C4H2N2O4 in P21/c, at 1.5 GPa; HSEsol; calculated lowest direct band-gap energy E_dir 3.700 eV
Rh2NiCuAl4 in Amm2; PET-OMat-S (machine-learned potential); G_Hill 67.06 GPa; aggregate Young's modulus Y (VRH) 176.5 GPa; Poisson's ratio νH in the Hill approximation 0.316; longitudinal wave velocity of the polycrystalline aggregate 6.018 km/s; speed of sound (shear waves, polycrystal) 3.121 km/s; θD^el 440.7 K
V2CrFe in Fm-3m, on the lattice of V2MoFe; r2SCAN+rVV10 (remark: doubtful); net magnetic moment μ 0.14 μ_B/atom
gold monoiodide in #63; r2SCAN+D3(BJ); mean atomic volume 34.0 Å3/atom [lab value: AuI (P42/ncm): volume 32.48 Å³/atom (diffraction)]
wolfram in #223, +2% strain along the [111] axis, no transverse cell relaxation; GFN1-xTB (tight binding); E(ε) − E(0) 6.685 meV atom⁻¹; σ (uniaxial, tension positive) 5.792 GPa
Pt2 S5 Se1 Ti1 in #8; PBE0; calculated lowest direct band-gap energy E_dir 2.048 eV
O6 Te1 W1 in #65, under biaxial strain of +1.6% in the (100) plane; PBEsol (remark: doubtful); harmonic mean of the directional hole effective masses 1.696 m₀
C16H4Cl4N4 in #2, under biaxial strain of +1% in the (001) plane; r2SCAN+D3(BJ); calculated lowest direct band-gap energy E_dir 1.765 eV
bismuth(III) arsenate in #141; PBEsol; C33 282.1 GPa; C44 34.53 GPa; median photon energy of the optical transitions 6.816 eV; Poisson's ratio νH in the Hill approximation 0.362; longitudinal wave velocity of the polycrystalline aggregate 4.966 km/s; speed of sound (shear waves, polycrystal) 2.311 km/s
Ge4 S3 Sn1 Te2 in #160, under biaxial strain of +2.4% in the (0001) plane; r2SCAN; strain perpendicular to the (0001) plane -3.554 %
Ga2 Ge1 O5 in #63; PBEsol; mean atomic volume 10.8 Å3/atom
Au2 Sr1 Zn2 in #129; r2SCAN; mean atomic volume 21.3 Å3/atom
Bi3 Nb1 O7 in #20; MACE-MPA-0 (machine-learned potential); formation energy per atom -1.87 eV atom⁻¹
Hg2 Mg1 Te4 Zn1 in #82; vdW-DF-C09; harmonic mean of the directional hole effective masses 0.153 m₀; G_Hill 13.39 GPa; aggregate Young's modulus Y (VRH) 36.83 GPa; C11 59.73 GPa; C12 46.08 GPa
Al2 Co2 Fe1 Ir1 Ti2 in #115; PBEsol; density of states N(E) averaged over approximately EF ± 0.2 eV 0.496 states/eV per atom; spin polarization P close to the Fermi level 60.26 %; G_Hill 88.19 GPa; aggregate Young's modulus Y (VRH) 232.5 GPa; C11 354.4 GPa; C12 93.09 GPa
Si7 Sn1 in #121; CHGNet 0.3.0 (machine-learned potential); lowest optical phonon frequency at Γ (imaginary shown as negative) 58.20 cm^-1